## ScTiHf2Pd12 (I4/mmm), uniaxially strained by -0.5% along [100]
WC results
mean density of states in a window of roughly ±0.4 eV centred on EF: 0.162 states/eV per atom

## NiPt (P2/m), uniaxially strained by +1% along [001]
DFT-HSE06 results
mean density of states in a window of roughly ±0.4 eV centred on EF: 0.340 states/eV per atom
spin polarization P close to the Fermi level: -20.23 %
largest local magnetic moment (spin contribution): 1.288 μ_B
lab value: unstrained Ni0.5Pt0.5 (alloy, Fm-3m): ordered moment = 0.28 μB (for Ni, magnetic diffuse neutron scattering)

## V2Au3Zn (P4/mmm)
MGGAC results
mean density of states in a window of roughly ±0.4 eV centred on EF: 0.581 states/eV per atom
largest local magnetic moment (spin contribution): 2.056 μ_B

## RhNiSi3Ge (Pm)
DFT (LDA) results
remark: doubtful: the average over energy may be far from the value at the Fermi level itself, and can even change the other way
mean density of states in a window of roughly ±0.4 eV centred on EF: 0.263 states/eV per atom